Rb4AuCl3 (space group Cmmm); PBEsol; theoretical minimum direct band gap: 3.434 eV
CuPt-ordered GaAlAs2, pressurized to 1.5 GPa; HSE06; theoretical minimum direct band gap: 1.874 eV
Cd4BeTe5 (space group R3m), +2% [0001] uniaxial strain, lateral dimensions fixed; r2SCAN; theoretical minimum direct band gap: 1.245 eV
CdSnSiO5 (space group C2/c), -2.4% [001] uniaxial strain, lateral dimensions fixed; PBEsol; theoretical minimum direct band gap: 2.518 eV
Pb2ZnSSe2 (space group Imm2); HSE06; theoretical minimum direct band gap: 1.431 eV
Ba2CdTe2F2 (space group P-4m2), same cell size and shape as Ba2ZnTe2F2; LAK; theoretical minimum direct band gap: 2.514 eV
LaZnPO (space group P4/nmm); AM05; theoretical minimum direct band gap: 0.614 eV [lab value: band gap 1.5 eV (approximate)]
Ga2TaAsO8 (space group Cmmm), biaxially strained by -3.6% in the (010) plane, cell otherwise fixed; DSH+SOC; theoretical minimum direct band gap: 4.924 eV
NaH2N (space group P-421m); HSE06+D3; theoretical minimum direct band gap: 4.060 eV
hexagonal lanthana (space group P-3m1), +5.4% shear deformation between [1-100] and [0001]; PBEsol; theoretical minimum direct band gap: 3.858 eV [lab value: La2O3 (C-form, Ia-3): optical gap 5.6 eV (film, onset of strong absorption, UV absorption edge)]
Ag2HgGeS2Te2 (space group Fmm2); HSE06 (remark: doubtful); theoretical minimum direct band gap: 0.611 eV
MgMoO4 (space group Cmcm); DD-r²SCANH; theoretical minimum direct band gap: 6.846 eV [lab value: MgMoO4 (C2/m): band gap 4.97 eV (single crystal, optical absorption edge)]
InGa2AlSb4 (space group P-42m), biaxially strained by +2% in the (001) plane, cell otherwise fixed; r2SCAN; theoretical minimum direct band gap: 0.169 eV
cadmium telluride; HSE06; theoretical minimum direct band gap: 1.529 eV [lab value: band gap 1.56 eV (bulk)]
Cd5Hg2S6Se (space group Imm2), uniaxial [100] strain of -2%; HSE06; theoretical minimum direct band gap: 1.120 eV; strain energy: 1.720 meV atom⁻¹; stress along the uniaxial loading direction (positive for tension): -1.048 GPa
K2NaH2F (space group Cm), -1.2% biaxial strain in the (001) plane; r2SCAN; theoretical minimum direct band gap: 4.043 eV
Sc4Ga3N7 (space group Immm); PBEsol; theoretical minimum direct band gap: 1.149 eV
GeS2 (space group I-42d), at 4 GPa; LDA; theoretical minimum direct band gap: 1.909 eV
MgGa2HfO6 (space group R3); HSE06; theoretical minimum direct band gap: 5.479 eV
Sr2AuP (space group R3m), same cell size and shape as Ba2AuP; evGW0@r²SCAN; theoretical minimum direct band gap: 1.613 eV
Zn3MoN4 (space group Pmn21), -3% biaxial strain in the (001) plane; HSE06; theoretical minimum direct band gap: 3.545 eV
BaCa3S4 (space group Cmmm), +1.5% shear deformation between [001] and [100]; HSE06; theoretical minimum direct band gap: 3.207 eV
Mg3Zn3S2Te3Se (space group Cm), uniaxial [010] strain of +2%; N12-SX; theoretical minimum direct band gap: 2.669 eV
BiNbO4 (space group C2/c); r²SCAN+D3(BJ)-ATM; theoretical minimum direct band gap: 3.041 eV [lab value: BiNbO4 (P-1): optical gap 3.36 eV (at an unstated temperature, by diffuse reflectance, on a polycrystal)]
SiSn (space group P-6m2), -2% biaxial strain in the (0001) plane; HSE06; theoretical minimum direct band gap: 1.015 eV
Cs2PtCl2Br2 (space group Pmm2); HISS; theoretical minimum direct band gap: 4.131 eV; polycrystalline shear modulus in the Voigt-Reuss-Hill approximation: 5.82 GPa; E_VRH: 14.55 GPa; isotropic Poisson ratio (VRH): 0.251; polycrystalline P-wave velocity: 2.067 km s⁻¹; polycrystalline transverse sound velocity: 1.192 km s⁻¹
Sr2AlNbO6 (space group Fm-3m), +1% biaxial strain in the (110) plane; HLE17; theoretical minimum direct band gap: 3.108 eV
wurtzite aluminum antimonide (space group P63mc), +1.5% (0001) biaxial strain; HSE06; theoretical minimum direct band gap: 1.379 eV [lab value: unstrained AlSb (F-43m): smallest direct gap 2.3 eV (300 K)]
InGa3Te3S (space group P3m1), -2% biaxial strain in the (0001) plane; HSE06+D3; theoretical minimum direct band gap: 1.701 eV; strain energy: 7.551 meV atom⁻¹; direction-averaged in-plane stress σ_ip (positive for tension): -2.162 GPa
Al2Se2Te (space group I41md); OFR2; theoretical minimum direct band gap: 2.744 eV
Zr3S2Se4 (space group R3), at 0.5 GPa; B1WC; theoretical minimum direct band gap: 1.917 eV
B5N4Sb (space group I-4); GFN1-xTB (tight binding); theoretical minimum direct band gap: 4.726 eV